Calculated properties

PbB2O3F2 [No. 157] | r²SCAN+rVV10 | a-axis lattice constant 4.512 angstrom | c-axis lattice parameter 4.645 angstrom | density 6.383 g cm⁻³ | mean nearest-neighbour distance 1.577 angstrom | mean bond length at the O site for 2-fold coordination 1.456 angstrom
BaMgAg2Si [I-4m2] | DFT-HSE06 | density of states within about 0.2 eV of the Fermi energy 0.301 states/eV per atom | GH 16.36 GPa | Hill Young's modulus EH 44.08 GPa | c11 93.31 GPa | c12 16.24 GPa | c13 37.62 GPa
magnesium rhodium nickel carbide MgRh2NiC [No. 123], -1.6% (110) biaxial strain | HISS | density of states within about 0.2 eV of the Fermi energy 0.073 states/eV per atom | ΔE vs. the undeformed cell 7.957 meV atom⁻¹ | average of the two in-plane principal stresses (tension taken as positive) -6.769 GPa
Ba-Mg-La compound BaMg3La2 [No. 123] | DFT-r2SCAN | average volume per atom 35 Å^3/atom
Al5As3Sb2 [Imm2] | DFT-r2SCAN (remark: without LO-TO splitting) | maximum zone-center phonon frequency (no LO-TO splitting) 358 cm-1
RuIr [P3m1] | DFT-PBEsol | phonon-limited basal-plane resistivity at 300 K 6.564 micro-ohm cm | phonon-limited electrical resistivity ρc at 300 K 11.79 micro-ohm cm | electron-phonon coupling parameter 0.484 | electron mean free path (EMFP) at 300 K 6.709 nm
Zr4GeC2P [No. 187] | DFT-PBEsol | density of states within about 0.2 eV of the Fermi energy 0.346 states/eV per atom | GH 106.3 GPa | Hill Young's modulus EH 262.9 GPa | c11 285.8 GPa | c12 90.56 GPa | c13 112.2 GPa
potassium lead tin arsenide K2PbSnAs2 [No. 156] | DFT-HSE06 | calculated lowest direct band-gap energy E_dir 0.710 eV
strontium ruthenium nitride Sr4RuN4 [No. 15] | DFT-HSE06 | average volume per atom 18 Å^3/atom
hafnium nickel antimonide Hf6NiSb2 [No. 189] | PET-OMat-S (machine-learned potential) | average volume per atom 21 Å^3/atom
calcium rhodium arsenide Ca2Rh3As [No. 166], +0.5% (0001) biaxial strain | DFT-HSE06 | minimum optical phonon frequency ω_min at the Γ point (imaginary modes negative) 96.79 cm-1
ordered CsNbTe0.5S0.5Se2 [No. 1] | DFT-HSE06 | average volume per atom 36 Å^3/atom
ordered MgSn0.75Ge0.25P2 [No. 1] | PET-OMAD-S (machine-learned potential) | bulk modulus B0 59 GPa
palladium silicide PdSi2 [No. 225] | DFT-HSE06 | average volume per atom 16 Å^3/atom
Al2At3 [I41/amd], on the lattice of Tl2At3 | MVS (remark: doubtful: the k-mesh, or the interpolation on it, may be too coarse) | density of states within about 0.2 eV of the Fermi energy 0.202 states/eV per atom
gallium aluminum nitride GaAl2N3 [No. 156], (0001)-plane biaxial strain: +2%, cell clamped out of plane | vdW-DF-cx | calculated band gap 2.9 eV; vs observed: GaAl2N3 (alloy, P63mc): band gap 4.87 eV (film, optical transmittance and reflectance)
NaCl-type zirconium monophosphide | DFT-PBEsol | bulk modulus B0 147 GPa
Si2N2O (disilicon dinitride oxide) [No. 36], ε = -1.5% along [001], all other strain components zero | DFT-r2SCAN | calculated lowest direct band-gap energy E_dir 5.769 eV
Mo-Pt-Ni compound MoPt2Ni [No. 123] | DFT-HSE06 | average volume per atom 14 Å^3/atom
tetragonal YNbO4 [I41/a], -0.75% uniaxial strain along [001] | DFT-HSE06 | calculated lowest direct band-gap energy E_dir 5.622 eV; vs observed: unstrained YNbO4 (monoclinic fergusonite, C2/c): band gap 4.55 eV (powder, UV-vis diffuse reflectance)
lanthanum gold antimonide LaAuSb [No. 186] | MACE-MPA-0 (machine-learned potential) (remark: without LO-TO splitting) | maximum zone-center phonon frequency (no LO-TO splitting) 141 cm-1
Fe-Co-Pd compound Fe3CoPd2 [No. 123] | DFT-PBEsol | c13 172.5 GPa | c33 277.7 GPa | c44 113.1 GPa | highest spin moment of any atom 2.972 μ_B | Voigt-Reuss-Hill Poisson ratio ν_VRH 0.316 | aggregate compressional wave velocity VP 5.649 km/s
Ta-Mo compound Ta3Mo5 [No. 229] | PET-OMAD-S (machine-learned potential) | GH 71.87 GPa | Hill Young's modulus EH 195.2 GPa | c11 366.7 GPa | c12 161.2 GPa | c44 56.39 GPa | Voigt-Reuss-Hill Poisson ratio ν_VRH 0.358
LaAuZn3 [I4mm] | r²SCAN+SOC | average volume per atom 20 Å^3/atom
Li5AuO2Te [No. 123] | DFT-r2SCAN | E_form -1.4 eV atom⁻¹
gold thallium indium oxide Au3Tl2InO6 [No. 12] | MACE-MPA-0 (machine-learned potential) | E_form -0.7 eV atom⁻¹
Ti-Ag-Al compound TiAgAl6 [No. 123] | HISS | calculated band gap 0.0 eV
Y2Ag2Te [P-6m2] | MACE-MPA-0 (machine-learned potential) | minimum optical phonon frequency ω_min at the Γ point (imaginary modes negative) 60.13 cm-1
La-Lu-Cu compound LaLu2Cu [No. 99] | SevenNet-l3i5 (machine-learned potential) | minimum optical phonon frequency ω_min at the Γ point (imaginary modes negative) 44.49 cm-1
Mg3S2Se [No. 71] | DFT-PBEsol (remark: without LO-TO splitting) | maximum zone-center phonon frequency (no LO-TO splitting) 281 cm-1
ordered BeSe0.25Te0.75 [No. 115], at p = 2 GPa | LDA (VWN) | calculated lowest direct band-gap energy E_dir 1.751 eV
ordered Ba0.5Ca0.5S [No. 166] | MACE-MPA-0 (machine-learned potential) | E_form -2.1 eV atom⁻¹